DFT results

According to r2SCAN, CaIn3Ge4 (space group P2/c) has a cell volume per atom of 24.7 Å³ per atom.

At the r2SCAN+U level, Gd2Ni2O5 (space group P4/mmm) shows a B0 of 149 GPa.

According to r2SCAN, kyanite (Al2SiO5) (space group P-1, triclinic) has a total magnetic moment per atom of 0.00 μ_B/atom.

At the r2SCAN level, Ni2Au (space group P-3) shows a D_calc of 13.25 g/cm³, an energy above the convex hull of competing phases of 89 meV atom⁻¹, an E_coh per atom of 4.15 eV atom⁻¹ and a N(EF) of 0.68 per eV per atom.

According to r2SCAN, Reuss's bound at 300 K, Al3CoO6 (space group R32, rhombohedral) has a BR (300 K, r2SCAN) of 251.6 GPa.

According to r2SCAN+rVV10, SnMg3P2Se2 (space group P-4m2, tetragonal) has a calculated band-gap energy of 1.56 eV.

At the r2SCAN level, Cd2Mg3O5 (space group P2_1/m, monoclinic) (non-spin-polarized) shows a cell volume per atom of 11.0 Å³ per atom.

According to PBEsol, Zr2WRe3 (space group P63/mmc) has a cell volume per atom of 17.4 Å³ per atom.

At the r2SCAN+rVV10 level, SnCoNiCuS4 (space group I-4, tetragonal) shows an energy above the convex hull of competing phases of 77 meV atom⁻¹.

At the r2SCAN level, Th4Mn2Ni8Be3Si3As4N4 (space group I4/mmm) shows a modulus of rigidity (G) of 52 GPa and an E of 135 GPa.

At the r2SCAN+rVV10 level, YRh2Hg (space group P4/mmm) shows a total magnetic moment per atom of 0.00 μ_B/atom.

At the r2SCAN level, Ga2V2S5 (space group P-3m1) shows a ΔEf of -1.03 eV atom⁻¹.

At the PET-MAD, harmonic, on a structure that the potential relaxed and DFT didn't level, ZrFe2S7 (space group Pmn2_1, orthorhombic) shows a lowest Γ-point optical phonon frequency from a machine-learned potential (negative if imaginary) of 35 cm^-1, a highest Γ-point phonon frequency without LO-TO splitting (machine-learning potential) of 529 cm^-1, a minimum phonon frequency over cell-doubling q-points with a machine-learned interatomic potential (negative values denote imaginary frequencies) of -10 cm^-1 and a maximum phonon frequency (machine-learning potential) of 532 cm^-1.

According to r2SCAN+DMFT at 600 K with a fixed double counting, paramagnetic, Co4Cr2P3 (space group P-6, hexagonal) (double counting: fixed, bands: r2scan, kelvin: 600) has an energy gap from paramagnetic DMFT of 0.0 eV and a DMFT local moment μ_loc (instantaneous) of 2.5 μB.

At the HSE06 level, cubic BaZrO3 (space group Pm-3m) shows a calculated minimum direct band gap of 4.97 eV. As measured, it has a smallest direct gap of 5.3 eV (cubic perovskite, Γ-Γ).

According to PBEsol, the (001) surface of TiCrMnC (space group P4/nmm) has a surface energy per unit area of 2.37 J m⁻².

According to r2SCAN+U+rVV10, CrAuF7 (space group P-1, triclinic) has a calculated band-gap energy of 1.02 eV.

According to G0W0@r2SCAN (with r2SCAN's spin-orbit coupling added), Ga2Se2S (space group Cc, monoclinic) has a calculated Eg^dir (G0W0+SOC) of 3.02 eV and a smallest vertical gap minus band gap by single-shot GW including spin-orbit effects of 0.00 eV.

At the r2SCAN level, CrZrSi (space group P-62m, hexagonal) (non-spin-polarized) shows a D_calc of 6.14 g/cm³, an E_coh per atom of 5.06 eV atom⁻¹ and a N(EF) of 1.808 per eV per atom.

According to r2SCAN, MgB12H10 (space group Imma, orthorhombic) has a D_calc of 0.94 g/cm³, an energy above the convex hull of competing phases of -22 meV atom⁻¹ and an E_coh per atom of 4.59 eV atom⁻¹.

At the r2SCAN+rVV10 level, Cr2Mg2S5 (space group C2/m, monoclinic) shows a calculated band-gap energy of 1.77 eV.

According to r2SCAN+rVV10, SnPtS2 (space group Pc, monoclinic) has a D_calc of 7.39 g/cm³, an energy above the convex hull of competing phases of 131 meV atom⁻¹ and an E_coh per atom of 4.40 eV atom⁻¹.

According to r2SCAN, Al2MgO4 (space group I-42m, tetragonal) has a cell volume per atom of 11.9 Å³ per atom. As measured, Al2MgO4 (Fd-3m) has a volume of 9.42 Å³/atom (diffraction).

According to HSE06, YCu2O4 (space group C2/c) has a total magnetic moment per atom of 0.00 μ_B/atom.

At the r2SCAN level, AuF (space group Cmcm, orthorhombic) shows a total magnetic moment per atom of 0.00 μ_B/atom.

At the G0W0@HSE06 with spin-orbit coupling level, NiHfGe (space group Pnma, orthorhombic) (start: HSE06) shows an energy margin of the topological classification (G0W0) of 0.91 eV, an E_inv (G0W0, negative for inverted bands) of -0.91 eV and a lasting inversion energy from one-shot GW of -0.91 eV.

At the r2SCAN level, the (01-12) PaBiO4 surface (space group R-3m, rhombohedral) shows a surface energy per unit area of 0.70 J m⁻².

According to r2SCAN, SnCr3La (space group P2_1/m, monoclinic) has a maximum on-site magnetic moment of 2.97 μB, a saturation magnetisation μ_0M_s of 0.02 T and an abs((N_↑ − N_↓)/(N_↑ + N_↓)) at EF of 2 %.

According to PBEsol, SrScO (space group Cmcm) has a cell volume per atom of 25.0 Å³ per atom.

According to r2SCAN+rVV10, NbScSe4 (space group P2/c, monoclinic) has a cell volume per atom of 24.0 Å³ per atom.

According to r2SCAN+rVV10, MoNi2BiO4NF2 (space group Cm, monoclinic) has a D_calc of 6.82 g/cm³, an energy above the convex hull of competing phases of 226 meV atom⁻¹ and an E_coh per atom of 4.74 eV atom⁻¹.

At the r2SCAN level, GaMn2LiGe2 (space group P4mm, tetragonal) shows a B0 of 59 GPa.